crystal, space group, case, method, remark, result, observed
tetragonal Pt5Si2, "I4/mcm, tetragonal", (103)-oriented surface, r²SCAN, -, surface energy 1.70 J m-2, -
cubic ScNaO2, "Fd-3m, cubic", -, r²SCAN, -, mass per unit volume 3.61 g/cc; energy relative to the most stable decomposition products 14 meV per atom; crystal binding energy relative to isolated atoms 5.80 eV/atom, -
"NV⁻ in 3C-SiC at (+0.8, +0.8, 0)% strain, 2.5% ¹³C and 2.5% ²⁹Si", -, -, r²SCAN broken-symmetry total energies, -, triplet-to-singlet excitation energy 0.19 eV, -
SbOCl, P4/nmm, -, r²SCAN+rVV10, -, mass per unit volume 5.42 g/cc; energy relative to the most stable decomposition products 29 meV per atom; crystal binding energy relative to isolated atoms 3.63 eV/atom, "SbOCl (P21/c): density = 4.36 g/cm³ (single crystal, X-ray density from cell, X-ray diffraction)"
rutile-type SiO2, -, -, HSE, -, computed Eg (direct) 7.73 eV, "optical gap = 8.75 eV (single crystal, 290 K, optical absorption threshold)"
rock salt CrN, -, -, r²SCAN, -, V/N 8.9 Å³/atom, volume = 8.92 Å³/atom (diffraction)
RbYS2, R-3m, -, HSE, -, computed Eg (direct) 4.02 eV, -
cubic ZnSc3O, "Pm-3m, cubic", (110)-oriented surface, r²SCAN, -, surface energy 1.66 J m-2, -
LaRh, Pm-3m, -, GGA-PBE, -, computed bandgap 0.00 eV, -
orthorhombic Ni4Th4Na, "Pmmn, orthorhombic", "(001)-oriented surface, spin-paired calculation", r²SCAN+rVV10, -, surface energy 0.28 J m-2, -
cubic WKO3, "Pm-3m, cubic", -, r²SCAN, -, mass per unit volume 7.45 g/cc; energy relative to the most stable decomposition products -18 meV per atom; crystal binding energy relative to isolated atoms 5.80 eV/atom; total density of states (TDOS) at EF 0.20 per eV per atom, -
tetragonal Pd4CaCsAs4, "P4/mmm, tetragonal", -, GGA-PBE, -, magnetic moment per atom 0.00 μ_B/atom, -
cubic Al2Np, "Fd-3m, cubic", H_{i}, r²SCAN, -, H binding energy (one added atom) -0.11 eV; change in cell volume induced by one extra hydrogen atom 4.1 Å3; change in total magnetization of the cell upon insertion of one H atom 0.20 Bohr magnetons, -
sinoite (Si2ON2), -, -, HSE, -, computed bandgap 6.58 eV, -
Er3Pt2, R-3, (10-11) surface, r²SCAN, -, surface energy 1.09 J m-2, -
rhombohedral SnTlF3, "R3c, rhombohedral", -, r²SCAN, -, electron effective mass for density of states calculations 2.08 m_e; m*e along the lightest axis 0.91 m_e; m*e along the heaviest axis 0.98 m_e; splitting between the lowest and next conduction bands at the conduction band minimum 0.79 eV; valence-band DOS effective mass 3.57 m_e; lowest hole effective mass in any crystal direction 2.06 m_e, -
rhombohedral GaScO2, "R3m, rhombohedral", -, HSE06+D3, -, computed Eg (direct) 2.14 eV; mass per unit volume 4.47 g/cc, -
rhombohedral BaRaO2, "R-3m, rhombohedral", -, r²SCAN, -, mass per unit volume 7.33 g/cc; energy relative to the most stable decomposition products 5 meV per atom; crystal binding energy relative to isolated atoms 4.93 eV/atom, -
hexagonal Pt2LaB, "P6222, hexagonal", (10-11)-oriented surface, r²SCAN, -, surface energy 1.41 J m-2, -
"GaAs, doped with 10^19.3 cm⁻³ Zn, grown at 400 °C with anion share 0.45 and 10^−3 bar of hydrogen, annealed at 350 °C", -, -, VASP (PBEsol), an upper limit, log10(compensating charge concentration [cm^-3]) 12, -
"cubic BN doped with beryllium to a concentration of 10^18.7 cm⁻³ and annealed at 575 °C after growth at 1700 °C, anion share 1 and a hydrogen pressure of 10^−3.5 bar", -, -, VASP (PBEsol), "hydrogen from H2 or its compound with the anion, whichever gives it the lower chemical potential; in holes, at the solubility limit", doping limit in cm⁻³ (log10) 19.92, -
CdSb2O6, P21212, -, r²SCAN+rVV10, -, mass per unit volume 7.11 g/cc; crystal binding energy relative to isolated atoms 4.11 eV/atom, -
tetragonal InMgIO6, "P42nm, tetragonal", -, r²SCAN+rVV10, -, mass per unit volume 5.80 g/cc; energy relative to the most stable decomposition products -53 meV per atom; crystal binding energy relative to isolated atoms 4.01 eV/atom, -
tetragonal Ga5CuSe8, "P-42m, tetragonal", -, r²SCAN+rVV10, -, V/N 23.4 Å³/atom, -